Q: What does BEEF-vdW give for VTe2 (space group P-3m1) (at the lattice parameters of SnTe2)?
A: The density of states within about 0.2 eV of the Fermi energy is 1.705 states/eV per atom, the avg. Fermi velocity v_F is 1.972 10⁵ m/s, the electron spin polarization in an energy window around E_F is 67.01 % and the max. atomic spin moment m_s is 2.009 μ_B.

Task: estimate the SevenNet-0 (machine-learned potential) result for Ca2FeO3 (space group P-3m1) (remark: without LO-TO splitting).
Answer: ω_max(Γ) 439 cm⁻¹

Task: estimate the DFT (PBEsol) result for Cu2MgIn2Se5 (space group Cm).
Answer: ΔE_f -0.55 eV/atom

Task: estimate the HLE17 result for Cu2NiSiO4 (space group P2/m) (uniaxially strained by -1.6% along [001]).
Answer: net magnetic moment μ 0.25 μB/atom

Q: What does BLYP give for PtCu3 (space group Pm-3m) (uniaxially strained by +3% along [110])?
A: The density of states within about 0.2 eV of the Fermi energy is 0.415 states/eV per atom, the avg. Fermi velocity v_F is 6.293 10⁵ m/s, the ΔE vs. the undeformed cell is 3.983 meV/atom and the σ_uniaxial (tensile > 0) is 2.722 GPa.

Q: What does DFT (PBEsol) give for Ag2VPO6 (space group C2/m) (-2% biaxial strain in the (010) plane)?
A: The ΔE vs. the undeformed cell is 3.708 meV/atom and the average of the two in-plane principal stresses (tension taken as positive) is -2.559 GPa.

Task: estimate the PET-MAD-S 1.6 (machine-learned potential) result for Ba3Be2As4 (space group C2/m).
Answer: atomic volume 26.6 A^3/atom

Task: estimate the r2SCAN meta-GGA result for RbK3SeSO6 (space group P3m1).
Answer: atomic volume 19.3 A^3/atom

Task: estimate the HSE06 hybrid DFT result for SrLa2Au (space group P4mm) (remark: doubtful: it includes the strain energy of another functional's geometry).
Answer: ΔE_f -0.30 eV/atom

Q: What does MACE-MPA-0 (machine-learned potential) give for Na2Ag3Br5 (space group C2/m)?
A: The ΔE_f is -0.95 eV/atom.

Q: What does r2SCAN meta-GGA give for Ta2W2Co (space group I4/mmm) (remark: not the ground state)?
A: The wavenumber of the lowest-lying optical phonon at the Brillouin zone centre (negative if imaginary) is 101.1 cm⁻¹.

Task: estimate the HISS+SOC result for CdAl2SeTe3 (space group P1) (at the lattice parameters of ZnAl2SeTe3).
Answer: calculated bandgap 2.71 eV

Task: estimate the SOGGA result for KLuS2 (space group R-3m) (remark: without LO-TO splitting).
Answer: ω_max(Γ) 282 cm⁻¹
When it is measured, the highest zone-centre phonon is 287 cm⁻¹ (single crystal, 300 K, Raman).

Q: What does r2SCAN meta-GGA give for CrCo3 (space group Pm-3m) (at the lattice parameters of CrPd3)?
A: The net magnetic moment μ is 1.34 μB/atom.

Task: estimate the HSE06 hybrid DFT result for CsLiZrF6 (space group P312).
Answer: electron effective mass m* 0.62 m_0

Task: estimate the EV93 result for Ba2Al2O5 (space group C2/m).
Answer: electron effective mass m* 0.79 m_0

Task: estimate the r2SCAN+D3(BJ)-ATM result for Ti4InC2As (space group P-6m2).
Answer: density of states within about 0.2 eV of the Fermi energy 0.486 states/eV per atom

Q: What does DFT (PBEsol) give for ordered Cs0.5Rb1.5TlAgTe2 (space group Pm) (at the lattice parameters of CsRb3Tl2In2Te4) (remark: without LO-TO splitting)?
A: The ω_max(Γ) is 150 cm⁻¹.

Task: estimate the HISS result for HfMoGe (space group Pnma) (+1% equibiaxial strain in (010)).
Answer: calculated bandgap 0.00 eV

Task: estimate the PET-MAD-S 1.6 (machine-learned potential) result for RbY2TlSe4 (space group P-6m2) (remark: without LO-TO splitting).
Answer: ω_max(Γ) 234 cm⁻¹

Task: estimate the DFT-LDA result for Ta4CuGa (space group I422).
Answer: density of states within about 0.2 eV of the Fermi energy 0.689 states/eV per atom

Task: estimate the PBEsol+DMFT result for NbP2 (space group C2/m).
Answer: largest lasting magnetic moment of any d shell in the paramagnetic regime 0.033 μ_B, largest instantaneous d-shell magnetic moment 1.695 μ_B and mass enhancement m*/m 1.044

Task: estimate the HSE06 hybrid DFT result for CaZn3Se4 (space group P-43m).
Answer: ΔE_f -1.07 eV/atom

Q: What does PET-MAD-S 1.6 (machine-learned potential) give for PbZn3TeSe3 (space group Pm)?
A: The bulk modulus is 41 GPa.

Q: What does HSE06 hybrid DFT give for Pb3SnSTe3 (space group R3m) (uniaxial strain ∥ [0001]: +2%, transverse dimensions constant)?
A: The calculated minimum vertical band gap is 1.018 eV, the ΔE vs. the undeformed cell is 1.525 meV/atom and the σ_uniaxial (tensile > 0) is 0.712 GPa.

Task: estimate the r2SCAN meta-GGA result for Rh3NiAl4 (space group P4/mmm).
Answer: atomic volume 12.9 A^3/atom

Task: estimate the DFT (PBEsol) result for YSc2AlN4 (space group R-3m) (+1.6% equibiaxial strain in (10-10)).
Answer: ΔE vs. the undeformed cell 7.337 meV/atom and average of the two in-plane principal stresses (tension taken as positive) 6.364 GPa

Q: What does r2SCAN+rVV10 give for TiNbNi2Zn2 (space group P-3m1) (uniaxial strain ∥ [1-100]: +2%, transverse dimensions constant)?
A: The density of states within about 0.2 eV of the Fermi energy is 0.427 states/eV per atom, the ΔE vs. the undeformed cell is 4.757 meV/atom and the σ_uniaxial (tensile > 0) is 5.651 GPa.

Task: estimate the GFN1-xTB (tight binding) result for Al4NAs3 (space group Pmm2).
Answer: atomic volume 18.6 A^3/atom

Q: What does r2SCAN meta-GGA give for LaLuCu2O2S2 (space group P4mm)?
A: The hole effective mass (harmonic mean over directions) is 0.878 m_0.

Task: estimate the DFT (PBEsol) result for SrCuTeF (space group P4/nmm) (remark: doubtful: the cell is unstable against strain in DFT).
Answer: elastic stiffness constant C11 116.7 GPa, elastic stiffness constant C12 28.97 GPa, elastic stiffness constant C13 44.86 GPa, elastic stiffness constant C33 65.57 GPa and elastic stiffness constant C44 -188.6 GPa

Task: estimate the HSE06 hybrid DFT result for CrCu4 (space group C2/m).
Answer: atomic volume 11.8 A^3/atom